formula, space group, case, theory, remark, result, expt.
ordered BeMgSe₁.₅Te₀.₅, #160, -, PBEsol+D3(BJ)+U, -, min. optical phonon freq. at Γ (imag. as negative) 13.02 1/cm, -
ZrPd, Cmcm, -, LDA, -, density of states within about 0.2 eV of the Fermi energy 0.732 states/eV per atom; ⟨vF⟩ 2.816 10⁵ m/s, -
tetragonal CuO₂Sr, -, uniaxial strain ε = +3.6% along [110], HISS, -, calculated energy band gap 0.00 eV, "unstrained CuO2Sr (Cmcm): band gap 1.42 eV (single crystal, 300 K, polarized absorption)"
Cs2SCl4IBr, I4mm, -, HSE06, without LO-TO splitting, maximum zone-center phonon frequency (no LO-TO splitting) 334 1/cm, -
BiO₈ScV₂, #119, -, r2SCAN, -, bulk elastic modulus 140 GPa, -
Cs₂Se₄TlV, #121, at p = 2 GPa, DD-r2SCANH, -, calculated energy band gap 2.69 eV, -
Al₂BaS₄, #97, -, WC, -, volume 24.9 Å³ per atom, -
P₂S₂Se, #71, -, HSE06, -, calculated energy band gap 0.00 eV, -
MoN, P63/mmc, -, vdW-DF-C09, -, density of states within about 0.2 eV of the Fermi energy 0.390 states/eV per atom, -
CdCu₂SeSiTe₃, #8, uniaxial strain ε = -1% along [100], HISS, -, calculated energy band gap 1.72 eV, -
ordered In₂Sb₀.₅P₀.₅Bi, #82, "biaxial ε∥ = +1%, (001) plane", HSE06, -, calculated energy band gap 0.00 eV, -
NiV, #11, uniaxial strain ε = +1.6% along [010], r2SCAN, without LO-TO splitting, maximum zone-center phonon frequency (no LO-TO splitting) 291 1/cm, -
La4Se3O4, Amm2, -, PBEsol, -, E_f -2.90 eV/atom, -
AgCu2Al2, P3m1, -, AM05, -, density of states within about 0.2 eV of the Fermi energy 0.248 states/eV per atom, -
NiRuY₂Zn, #44, -, HSE06, -, density of states within about 0.2 eV of the Fermi energy 0.459 states/eV per atom, -
MgY2Rh2, Immm, at 6 GPa, N12-SX, -, calculated energy band gap 0.00 eV, -
P₂Ru₃Ti₂, #160, -, r2SCAN, -, volume 14.1 Å³ per atom, -
Ag₃PS₄, #215, "+1.5% equibiaxial strain in (111), other strain components zero", r2SCAN, -, calculated energy band gap 0.40 eV, "unstrained Ag3PS4 (Pmn21): band gap 2.43 eV (powder, diffuse reflectance)"
chalcopyrite Sb₂SiZn, -, -, PBEsol, doubtful, mean high-frequency relative permittivity 17.27; polarization-averaged long-wavelength refractive index 4.156, -
Ge₂Ni₂PdV, #99, at p = 5 GPa, HISS, -, volume 12.8 Å³ per atom, -
half-Heusler CoMnTe, -, uniaxial strain ε = -1.5% along [111], r2SCAN, -, density of states within about 0.2 eV of the Fermi energy 0.418 states/eV per atom; ⟨vF⟩ 4.728 10⁵ m/s; spin polarisation of the electronic states near the Fermi level 97.37 %; maximum spin magnetic moment on a single atom 3.831 μ_B; strain energy Es 1.667 meV/atom; uniaxial stress (tension positive) -2.198 GPa, -
Mg3HgTe4, R3m, -, r2SCAN, -, E_f -0.84 eV/atom, -
CoB, Cmcm, +3.38% shear strain between [010] and [100], PBEsol, without LO-TO splitting, maximum zone-center phonon frequency (no LO-TO splitting) 697 1/cm, -
AuF₆K₂Na, #225, -, r2SCAN, -, ρ 4.344 g/cm^3; average nearest-neighbor distance ⟨dNN⟩ 2.299 Å; lattice parameter a 8.574 Å; mean bond length between the Au site and its 6 nearest neighbours 2.107 Å, -